DFT results

Experiment gives Sr2IrO4 (I41/acd) an optical gap of 0.3 eV (298 K, approximate value, optical conductivity). When distrontium iridium tetroxide (Sr₂IrO₄) (I4/mmm, tetragonal) is calculated with hybrid DFT (HSE06), the computed band-gap energy is 0.00 eV.
When Mg₂Zn₃S₂Te₃ (R3m, rhombohedral) (-1% uniaxial strain along [1-100]) is calculated with WC, the computed band-gap energy is 0.73 eV.
We ran DFT (r2SCAN) on B₂Al₅As₄Bi₃ (R3m, rhombohedral) (at 2 GPa) and found that its atomic volume is 23.1 Å³/atom.
When Nb₃GaN (Cmcm, orthorhombic) (+1.6% biaxial strain in the (001) plane, other dimensions held) is calculated with MACE-MPA-0 (machine-learned potential), the E_strained − E_unstrained is 9.590 meV per atom and the mean biaxial stress (tension positive) is 6.203 GPa.
When SnPt₄S₃Se₇ (P3m1, trigonal) is calculated with DFT (LDA) (remark: doubtful: it includes the strain energy of another functional's geometry), the formation energy is -0.41 eV atom⁻¹.
When Ni₄Pd₃ (I4/mmm, tetragonal) is calculated with DFT (LDA), the net magnetization is 0.47 Bohr magnetons per atom.
We ran rev-vdW-DF2 on TaNbWMo (P4/nmm, tetragonal) and found that its D(E) averaged from about 0.4 eV below to about 0.4 eV above E_F is 0.719 states/eV per atom.
When SrGeH₆ (Fm-3m, cubic) is calculated with PBEsol+D3(BJ)-ATM, the conduction-band effective mass is 0.36 m₀.
We ran DFT (r2SCAN) on SrLi₂Y₃S₆ (C2/m, monoclinic) and found that its density ρ is 3.528 g cm⁻³, its nearest-neighbor distance averaged over all atoms is 2.745 Å, its cell parameter a is 6.812 Å, its unit cell dimension b is 11.80 Å, its lattice parameter c is 6.947 Å and its β angle of the conventional unit cell is 109.1 °.
When MgHg₅S₂Te₄ (P3m1, trigonal) (-1.2% biaxial strain in the (0001) plane) is calculated with DFT (LDA), the E_strained − E_unstrained is 2.330 meV per atom and the mean biaxial stress (tension positive) is -0.993 GPa.
We ran DFT (PBEsol) on Gd₃Fe₃AlGa₂ (Amm2, orthorhombic) (remark: doubtful) and found that its formation energy is -0.24 eV atom⁻¹.
When Zr₅Al₃ (I4/mcm, tetragonal) (-1.5% uniaxial strain along [001]) is calculated with DFT (r2SCAN), the mean transverse normal strain is 0.343 %.
As measured, MnTe2 (Pa-3) has a formation enthalpy of -125 kJ/mol (at 298 K, from electromotive forces at 300–450 K). When manganese ditelluride (MnTe₂) (C2/m, monoclinic) is calculated with rev-vdW-DF2, the formation energy is -0.19 eV atom⁻¹.
We ran OFR2 on RuCo2PdNi4 (Pmmm) and found that its net magnetization is 0.89 Bohr magnetons per atom.
As measured, SrTa2O6 (Pnma) has a volume of 13.12 Å³/atom (diffraction). We ran MS0 on strontium metatantalate (SrTa₂O₆) (P-31m, trigonal) and found that its atomic volume is 14.5 Å³/atom.
When CrGaB₂O₆ (R-3, rhombohedral) (+1.5% uniaxial strain along [0001]) is calculated with AK13 (remark: doubtful), the conduction-band effective mass is 4.60 m₀.
We ran hybrid DFT (HSE06) on TiTaRe₄ (F-43m, cubic) and found that its computed band-gap energy is 0.00 eV.
We ran DFT (r2SCAN) on Sc₄In₃Te (Cmmm, orthorhombic) and found that its formation energy is -0.51 eV atom⁻¹.
In the lab, Cu2CdSiS4 (Pmn21) shows a volume of 19.24 Å³/atom (diffraction). We ran PET-OMat-S (machine-learned potential) on Cu2CdSiS4 (C2) and found that its atomic volume is 19.6 Å³/atom.
We ran DFT (PBEsol) on cesium tellurium iodide (Cs₂TeI₆) (Fm-3m, cubic) and found that its atomic volume is 43.4 Å³/atom.
We ran PET-OMat-S (machine-learned potential) on PbCoS₂ (P4/nmm, tetragonal) and found that its incompressibility is 61 GPa.
When bcc tantalum (+1% biaxial strain in the (111) plane, other dimensions held) is calculated with EAM (force field), the E_strained − E_unstrained is 5.225 meV per atom and the mean biaxial stress (tension positive) is 4.890 GPa.
When MnAu₅Ag₂ (I4/mmm, tetragonal) is calculated with DFT (PBEsol) (remark: doubtful), the MAE (positive for easy axis) is -0.126 meV per atom and the magnetocrystalline anisotropy energy density (positive for an easy axis) is -1.224 MJ/m³.
We ran DFT (PBEsol) on WMg6 (Fm-3m) and found that its D(E) averaged from about 0.2 eV below to about 0.2 eV above E_F is 1.075 states/eV per atom, its polycrystalline shear modulus in the Voigt-Reuss-Hill approximation is 27.25 GPa, its Young's modulus (Voigt–Reuss–Hill average) is 70.37 GPa, its stiffness matrix element C11 is 78.11 GPa, its stiffness matrix element C12 is 45.12 GPa and its stiffness matrix element C44 is 38.16 GPa.
We ran hybrid DFT (HSE06) on BaRuPF (P4/nmm) and found that its computed band-gap energy is 0.00 eV.
When SrMoS4 (I41/amd) is calculated with DFT (PBEsol), the harmonic mean of the directional hole effective masses is 1.879 m₀.
We ran DFT (PBEsol) on Ta₄Fe₂NiPdSn₄ (I-4, tetragonal) (remark: without LO-TO splitting) and found that its maximum zone-center phonon frequency (no LO-TO splitting) is 293 1/cm.
We ran DFT (PBEsol) on calcium carbide-III and found that its conduction-band effective mass is 0.50 m₀.
We ran vdW-DF3-opt2 on titanium monosulfide (TiS) (P-6m2, hexagonal) (at 16 GPa) and found that its D(E) averaged from about 0.2 eV below to about 0.2 eV above E_F is 0.156 states/eV per atom and its avg. Fermi velocity v_F is 2.333 10⁵ m/s.
When Mg₄Sc₆HfZr (I4/mmm, tetragonal) is calculated with HISS, the D(E) averaged from about 0.4 eV below to about 0.4 eV above E_F is 0.665 states/eV per atom.
We ran vdW-DF-cx on BaAg₂AlS₄ (I-42m, tetragonal) and found that its computed band-gap energy is 0.00 eV.
When Mn₄As₃ (C2/m, monoclinic) is calculated with HISS (remark: not the ground state), the net magnetization is 2.11 Bohr magnetons per atom.